First-principles data

HSE06+D3(BJ) run on BiAgAsI (11-20) (R3m), 10.4 Å film (remark: doubtful: the cells may differ in a second way, such as a distortion that only some of them made, so their differences needn't come from the stated change) finished: computed smallest direct gap = 1.476 eV
WC run on MgCdTe2 (P3m1), (11-20) surface, 6.9 Å film finished: computed smallest direct gap = 2.423 eV
DFT (LDA) run on orthorhombic germanium(II) sulfide (Pnma), 2D sheet, 3 layers finished: computed smallest direct gap = 1.267 eV; vs experiment: bulk GeS (Pnma): smallest direct gap = 1.6 eV (single crystal, room-temperature absorption)
RPBE run on beta-trisilicon tetranitride (0001) (P63/m), 7.3 Å film finished: computed smallest direct gap = 1.926 eV; vs experiment: bulk Si3N4 (γ, spinel, Fd-3m): band gap = 5.05 eV
HSE06@PBE run on RbInTe2 (I4/mcm), (101) surface, 8.5 Å film finished: computed smallest direct gap = 2.306 eV
PBE+D3(BJ) run on AlGaInAs3 (11-20) (P3m1), 6.2 Å film finished: computed smallest direct gap = 0.609 eV
HSE06@PBE run on Ga2TeSe (R3m), 2D sheet, 1 layer finished: computed smallest direct gap = 1.926 eV; vs experiment: GaTe0.5Se0.5 (alloy, monoclinic, C2/m): band gap = 1.8 eV (nanostructure, photoluminescence)
HSE06@PBE run on GeSi3 (11-20) (P3m1), 7.7 Å film, hydrogen-capped finished: computed smallest direct gap = 2.720 eV
DFT-PBEsol run on corundum-type diindium trioxide finished: computed smallest direct gap = 0.942 eV; vs experiment: In2O3 (bixbyite, Ia-3): band gap = 2.9 eV
DFT-PBEsol run on zinc germanium dinitride (010) (P21/c), 9.6 Å film finished: computed smallest direct gap = 1.491 eV; vs experiment: bulk ZnGeN2 (beta-NaFeO2-type orthorhombic, Pna21): band gap = 3.4 eV (powder, UV-vis diffuse reflectance)
HSE06@PBE run on MgC2 (I4/mmm), (001) surface, 5.6 Å film finished: computed smallest direct gap = 4.760 eV
hybrid DFT (HSE06) run on GeSb2Se2Te2 (R3m), 2D sheet, 2 layers finished: computed smallest direct gap = 0.347 eV
PBE+D3(BJ) run on α-tin(II) oxide, 2D sheet, 4 layers finished: computed smallest direct gap = 1.779 eV; vs experiment: bulk SnO (P4/nmm): smallest direct gap = 2.5 eV
PW91 run on BaPSe3 (P21/c) finished: computed smallest direct gap = 2.095 eV
r2SCAN0 run on GaAlSc4N6 (010) (C2/m), 13.8 Å film finished: computed smallest direct gap = 2.615 eV
DFT (r2SCAN) run on ScGa2Al3N6 (C2/m), (010) surface, 13.4 Å film finished: computed smallest direct gap = 0.839 eV